DFT results

wurtzite MgTe in P63mc was studied in r2SCAN meta-GGA, where its bulk modulus equals 37 GPa.

Within HSE06 hybrid DFT, Ra2AcNbO6 in I4/m is found to have a magnetic moment of 0.00 μB/atom.

Cs2CrBr4 in P4/mmm was studied in r2SCAN+U+rVV10, where its ΔE_f equals -1.57 eV atom⁻¹.

Within r2SCAN meta-GGA, H9K2Tc in R32, No. 155 is found to have an average volume per atom of 14.3 Å3/atom.

ordered Cs0.5Rb0.5Se in Imm2, No. 44 was studied in r2SCAN meta-GGA, where its magnetic moment equals 0.00 μB/atom.

LaAsS in Pnma was studied in r2SCAN meta-GGA, where its bulk modulus equals 76 GPa.

Eu2OCl2 in P-3m1 was studied in DFT (PBE), where its largest site-resolved magnetic moment equals 6.68 Bohr magnetons, its saturation magnetic polarisation J_s equals 1.25 T, its magnitude of the spin polarization at the Fermi level equals 100 % and its E(lowest non-FM order) − E(FM) equals 0.0 meV per magnetic atom.

Within r2SCAN+U, LiMn3O4 in I-42m is found to have a magnetic moment of 0.00 μB/atom.

Co2F8Na in P-1, No. 2 was studied in r2SCAN+U, where its calculated band-gap energy equals 1.64 eV.

Within r2SCAN meta-GGA, SrPd in Cmcm is found to have a ΔE_f of -0.61 eV atom⁻¹.

Within r2SCAN meta-GGA, IPY2 in P63/mmc, No. 194 (NM calculation) is found to have a shear modulus of 35 GPa and a modulus of elasticity of 86 GPa.

Within r2SCAN+rVV10, spinel MgO4Rh2 in Fd-3m, No. 227 is found to have an average volume per atom of 11.1 Å3/atom. Experiment gives it a volume of 11.08 Å³/atom (diffraction).

CsNdNb2O7 in P4/mmm was studied in r2SCAN meta-GGA (remark: 4f moments left out), where its magnetic moment equals 0.00 μB/atom.

Within DFT (PBE), Sb2O3 (diantimony trioxide) in Pna21, No. 33 is found to have an average volume per atom of 24.4 Å3/atom. Experiment gives Sb2O3 (Fd-3m) a volume of 17.10 Å³/atom (diffraction).

K3O4Rh in I-42m, No. 121 was studied in r2SCAN meta-GGA, where its ΔE_f equals -1.18 eV atom⁻¹.

RbMn2HTe2 in P4/mmm was studied in r2SCAN+rVV10, where its ΔE_f equals -0.66 eV atom⁻¹.

Te3Tl5 in I4/mcm, No. 140 was studied in r2SCAN meta-GGA, where its magnetic moment equals 0.00 μB/atom.

BaCd2P2 in I4/mmm, No. 139 was studied in HSE06 hybrid DFT, where its calculated minimum direct energy gap equals 0.95 eV. Experiment gives BaCd2P2 (P-3m1) a band gap of 1.46 eV (powder, photoluminescence).

I3KPd in P2/m, No. 10 was studied in PBEsol, harmonic, where its lowest non-acoustic phonon frequency at Γ using the PBEsol functional (negative values denote imaginary modes) equals 21 cm^-1, its highest Γ-point phonon frequency without LO-TO splitting (PBEsol) equals 224 cm^-1, its lowest cell-doubling zone-boundary phonon frequency from PBEsol (imaginary frequencies given as negative) equals 7 cm^-1, its largest imaginary phonon frequency from PBEsol (shown as negative, 0 if none) equals 0 cm^-1, its PBEsol highest phonon frequency ω_max equals 224 cm^-1 and its average phonon frequency (PBEsol) equals 90 cm^-1.

Within r2SCAN+rVV10, TlBiSe2 (thallium bismuth diselenide) in R-3m, No. 166 is found to have a ΔE_f of -0.42 eV atom⁻¹.

Within r2SCAN+D4, BrClPt in Cm, No. 8 is found to have a ΔE_f of -0.39 eV atom⁻¹.

BBe2N4P in I-4, No. 82 was studied in r2SCAN meta-GGA, where its ΔE_f equals -1.19 eV atom⁻¹.

Within r2SCAN meta-GGA, Be11Fe6Gd2 in R-3m, No. 166 is found to have a largest site-resolved magnetic moment of 7.22 Bohr magnetons, a saturation magnetic polarisation J_s of 0.11 T, a magnitude of the spin polarization at the Fermi level of 9 % and an E(lowest non-FM order) − E(FM) of -72 meV per magnetic atom.

Br3Sn in R-3, No. 148 was studied in an optimally tuned hybrid (PBE-based, with a spin-orbit correction), where its min. direct gap minus E_g (optimally tuned hybrid DFT) equals 0.24 eV.

cubic cesium europium trichloride was studied in r2SCAN+rVV10, where its largest site-resolved magnetic moment equals 6.84 Bohr magnetons, its saturation magnetic polarisation J_s equals 0.47 T and its E(lowest non-FM order) − E(FM) equals 1 meV per magnetic atom.

Within DFT (PBE), CuO3Pt in Cmmm, No. 65 is found to have a largest site-resolved magnetic moment of 0.39 Bohr magnetons, a saturation magnetic polarisation J_s of 0.00 T, a magnitude of the spin polarization at the Fermi level of 0.0 % and an E(lowest non-FM order) − E(FM) of -8 meV per magnetic atom.

Ac2FeMnO6 in P-1, No. 2 was studied in HSE06 hybrid DFT, where its average volume per atom equals 12.6 Å3/atom.

Within DFT (PBE), Fe2Sc2Si3Ti in Cmcm, No. 63 is found to have a magnetic moment of 0.00 μB/atom.

TbRu3B2 in P6/mmm was studied in DFT (PBE) (remark: 4f moments left out), where its magnetic moment equals 0.00 μB/atom.

NaGaSe2 in Pna21 (no spin) was studied in DFT (PBE), where its average volume per atom equals 28.1 Å3/atom.

Within r2SCAN meta-GGA, NdPd4Sb12 in Im-3, No. 204 is found to have an average volume per atom of 25.7 Å3/atom.

Within vdW-DF3-opt2, DyLiS2 in P63mc, No. 186 is found to have a ΔE_f of -1.94 eV atom⁻¹.